Calculated properties

Formula & Symmetry & System & Method & Remark & Result & measured \\
\hline
K$_{3}$As$_{5}$O$_{9}$ & No. 157 & - & DFT-HSE06 & - & computed energy band gap 4.19 eV & - \\
Nb$_{4}$AsP$_{3}$ & No. 5 & +3% uniaxial strain along [010], other dimensions held & DFT-PBEsol & - & ⟨d$_{NN}$⟩ 2.548 angstrom; shortest Nb nearest-neighbour distance 2.538 angstrom; longest Nb–neighbour distance in the first coordination sphere 2.601 angstrom & - \\
cubic ZnS & - & +0.5% biaxial strain in the (111) plane & Stillinger-Weber (force field) & - & total energy per atom referenced to zero strain 0.300 meV atom⁻¹; average in-plane stress (tensile positive) 0.476 GPa & - \\
liberite (Li$_{2}$BeSiO$_{4}$) & - & +2.25% uniaxial strain along [010] & CHGNet 0.3.0+D3(BJ) (machine-learned potential) & - & total energy per atom referenced to zero strain 1.626 meV atom⁻¹; σ (uniaxial, tension positive) 2.626 GPa & - \\
SnPtS$_{3}$Se & No. 156 & -2.4% biaxial strain in the (0001) plane & vdW-DF-C09 & - & total energy per atom referenced to zero strain 13.90 meV atom⁻¹; average in-plane stress (tensile positive) -4.501 GPa & - \\
NaCu$_{2}$ & No. 227 & on the lattice of NaAg2 & DFT-PBEsol & - & ⟨d$_{NN}$⟩ 2.934 angstrom; Cu-site bond length averaged over the 6 nearest neighbours 2.775 angstrom & - \\
Zr3ScN & Cmcm & - & DFT-PBE & - & formation energy from the elements -0.73 eV per atom & - \\
gamma-TiAl & P4/mmm & at 1.5 GPa & DFT-PBE & - & atomic volume 16.0 Å³/atom & - \\
LaY$_{4}$N$_{5}$ & No. 166 & +1% biaxial strain in the (0001) plane & DFT-r2SCAN & - & atomic volume 15.6 Å³/atom & - \\
VMoN$_{2}$ & No. 187 & - & DFT-PBEsol & - & wavenumber of the lowest-lying optical phonon at the Brillouin zone centre (negative if imaginary) 239.9 cm⁻¹ & - \\
WMoS$_{2}$Se$_{2}$ & No. 187 & - & DFT-PBE & - & effective mass of electrons 0.51 mₑ & - \\
InGaAl2N4 & P-42m & - & DFT-HSE06 & - & computed E$_{g}$^dir 3.063 eV & - \\
Sn2Si4As3P3 & - & sheet & HSE06@PBE & - & computed energy band gap 2.24 eV & - \\
Sc$_{2}$Sb$_{2}$Se$_{3}$Te$_{3}$ & No. 8 & at 4.5 GPa & DFT (LDA) & - & computed E$_{g}$^dir 0.429 eV & - \\
L12 Ni3Mn & Pm-3m & +1% biaxial strain in the (111) plane & DFT-PBE & - & electronic DOS in a window of about ±0.2 eV centered on the Fermi energy 1.031 states/eV per atom; spin polarization near the Fermi level 8.79 %; maximum local spin moment 3.070 Bohr magnetons & unstrained Ni3Mn (Pm-3m): ordered moment 3.5 μB (for Mn, roughly) \\
FeNiBi$_{2}$O$_{8}$ & No. 44 & - & PBE+U & - & atomic volume 12.5 Å³/atom & - \\
YCoNb$_{2}$O$_{8}$ & No. 13 & - & PBE+U & - & formation energy from the elements -2.87 eV per atom & - \\
Ni$_{3}$Cu$_{3}$Al$_{2}$ & No. 115 & -1% biaxial strain in the (110) plane & EAM (force field) & - & total energy per atom referenced to zero strain 0.921 meV atom⁻¹; average in-plane stress (tensile positive) -1.183 GPa & - \\
Ga$_{2}$TeSe & No. 156 & +1.2% biaxial strain in the (0001) plane & PBE+D3(BJ) & - & lattice strain perpendicular to the (0001) planes -0.878 % & - \\
cubic Ba$_{2}$BiTaO$_{6}$ & - & - & DFT-PBEsol & - & atomic volume 15.8 Å³/atom & - \\
LiBeP & No. 129 & +1% biaxial strain in the (001) plane & DFT-PBEsol & - & atomic volume 13.1 Å³/atom & unstrained LiBeP (P4/nmm): volume 13.15 Å³/atom (diffraction) \\
wurtzite CdO & - & - & DFT-PBEsol & - & bulk modulus B 103 GPa & CdO (monteponite, Fm-3m): bulk modulus 148 GPa (isothermal) \\
MnFePt3Ni3 & P-4m2 & - & RPBE & - & net magnetization 1.25 μB per atom & - \\
C11b WSi$_{2}$ & - & -2.4% uniaxial strain along [110] & DFT-PBEsol & without LO-TO splitting & maximum zone-center phonon frequency (no LO-TO splitting) 447 cm⁻¹ & WSi2 (I4/mmm): highest zone-centre phonon 450 cm⁻¹ (film, Raman scattering) \\